DFT results

HSE06+D3(BJ) predicts that a substitutional chlorine impurity at the tellurium site in Sr$_2$TeI$_2$ in P$\bar{3}$m1 (1 out of 7) (remark: doubtful: it includes the strain energy of another functional's geometry) has a ΔE$_{sub}$ of 0.68 eV. DFT (PBEsol) predicts that a (100) surface slab of MoAlSb (~9 Å thick, outermost Al replaced by Ga) has a D(E) averaged from about 0.2 eV below to about 0.2 eV above E$_F$ of 0.762 states/eV per atom. HSE06 hybrid DFT predicts that FeCo$_5$ in P4/mmm has a D(E) averaged from about 0.2 eV below to about 0.2 eV above E$_F$ of 0.485 states/eV per atom, a spin polarization around the Fermi energy of -63.01 % and a largest local spin magnetic moment μ$_{spin}$ of 3.092 μB. When NdPt2 (Fd-3m) is measured, a = 7.694 Å (diffraction). DFT (PBEsol) predicts that MgCu2-type NdPt$_2$ has an a-axis length of 7.658 Å. r2SCAN+rVV10 gives a (0001) slab of Fe$_3$Ni in R$\bar{3}$m (4.8 Å slab) a surface formation energy of 2.98 J/m². DFT (PBEsol) predicts that Ru$_2$RhCo$_3$ in P3m1 has a formation energy of 0.08 eV/atom. BEEF-vdW predicts that a (10$\bar{1}$0) slab of Pd$_2$NiSb$_6$ in P$\bar{3}$1m (22.9 Å slab) has a work function φ of 4.79 eV. TM predicts that the (010) surface of HfTi2SiO8 in Imm2 (9.7 Å film) has an IP of 6.84 eV. BLYP predicts that a (101) slab of LuAu$_4$ in I4/m (10.5 Å slab) has a D(E) averaged from about 0.2 eV below to about 0.2 eV above E$_F$ of 0.363 states/eV per atom. r2SCAN+SOC predicts that a substitutional selenium impurity at the sulfur site (site 3 of 4) in MgMo$_3$S$_4$ in P$\bar{1}$ (1 out of 16) (remark: doubtful: it includes the strain energy of another functional's geometry) has a ΔE$_{sub}$ of 0.40 eV. SevenNet-l3i5 (machine-learned potential) predicts that the (110) surface of Hf2CuGa in Fm-3m (6.9 Å film) has a surface formation energy of 1.29 J/m². HSE12s gives a (100) slab of HfFe$_4$Ge$_2$ in P4$_2$/mnm (3.5 Å slab) (remark: doubtful) a work function φ of 4.29 eV. r2SCAN meta-GGA gives TaRh$_2$Zn in I4/mmm an a-axis length of 4.096 Å, a c of 6.919 Å, a density ρ of 12.94 g/cc, a mean nearest-neighbor separation of 2.681 Å and a minimum distance between any two atoms of 2.681 Å. SevenNet-l3i5 (machine-learned potential) gives a substitutional nitrogen impurity at the oxygen site (5-fold site) in lithium orthotantalate (Li$_3$TaO$_4$) in P2/c (1 out of 16) a ΔE$_{sub}$ of 5.09 eV. r2SCAN meta-GGA predicts that a (001) slab of CaPdAs$_2$ in Cmcm (9.3 Å slab) has a mean nearest-neighbor separation of 2.610 Å, a film thickness t from the outermost nuclear positions of 7.315 Å and a minimum distance between any two atoms of 2.426 Å. HSE06+D3(BJ) predicts that a sheet of HfNbSn2S8 in Pm (2 layers) (remark: doubtful) has a work function φ of 5.77 eV. DFT (PBEsol) gives the (100) surface of TlHF2 in I4/mcm (5.9 Å film) a surface formation energy of 0.15 J/m². DFT-LDA gives a substitutional fluorine impurity at the oxygen site in MoOBr$_4$ in I4 (1 out of 5) (remark: doubtful: it includes the strain energy of another functional's geometry) a ΔE$_{sub}$ of -0.89 eV. r2SCAN meta-GGA gives a neutral Na vacancy in FrNa2SbS4 in I-42m (32-atom cell, from the pure elements) a defect formation energy of 3.84 eV. DFT (PBEsol) gives Pd$_2$Ag$_2$Zn in I4/mmm a Debye temperature derived from elastic moduli of 286.2 K. PET-OMAD-S (machine-learned potential) gives a (11$\bar{2}$0) slab of Au$_3$Ag$_2$In$_4$ in P3m1 (9.0 Å slab) a surface formation energy of 0.74 J/m². DFT (PBEsol) gives the (001) surface of Fe2Pd7 in Fmmm (11.6 Å film) a net magnetic moment μ of 0.99 Bohr magnetons per atom. r2SCAN meta-GGA gives AuAg in Pmma a D(E) averaged from about 0.2 eV below to about 0.2 eV above E$_F$ of 0.261 states/eV per atom and an average band velocity magnitude at E$_F$ of 12.63 10⁵ m/s. DFT (PBEsol) gives the (010) surface of In2GaAlSe6 in C2/c (8.2 Å film) a surface formation energy of 0.23 J/m². r2SCAN meta-GGA gives a neutral Si-on-C antisite (site 1 of 6) in Ta2NbSi3C6 in P3m1 (36-atom cell) a D(E) averaged from about 0.4 eV below to about 0.4 eV above E$_F$ of 0.204 states/eV per atom. r2SCAN meta-GGA gives a neutral Zr vacancy in HfZrAsP in P-3m1 (32-atom cell) a D(E) averaged from about 0.4 eV below to about 0.4 eV above E$_F$ of 0.351 states/eV per atom. r2SCAN+SOC predicts that a substitutional tin impurity at the niobium site in ordered Ta$_{0.8}$Nb$_{0.2}$W in P4/mmm (1 out of 4) has a D(E) averaged from about 0.4 eV below to about 0.4 eV above E$_F$ of 0.724 states/eV per atom. DFT-LDA predicts that a sheet of Na2TcI6 in R-3 (3 layers) has a work function φ of 5.98 eV. r2SCAN meta-GGA gives Al$_4$Hf$_2$ZrC$_6$ in R$\bar{3}$m a D(E) averaged from about 0.4 eV below to about 0.4 eV above E$_F$ of 0.119 states/eV per atom. optB88-vdW gives a neutral V vacancy in KV3Sb5 in P6/mmm (27-atom cell) a D(E) averaged from about 0.4 eV below to about 0.4 eV above E$_F$ of 0.584 states/eV per atom. HSE06 hybrid DFT gives a neutral nickel-on-hafnium antisite in Hf$_3$Rh$_3$Ni$_2$B in P$\bar{6}$2m (27-atom supercell, referenced to the pure elements) (remark: doubtful: it includes the strain energy of another functional's geometry) a defect formation energy of 2.84 eV. PET-OMat-S (machine-learned potential) predicts that a substitutional tantalum impurity at the zinc site in chalcopyrite zinc tin phosphide in I$\bar{4}$2d (1 out of 8) has a ΔE$_{sub}$ of 1.77 eV.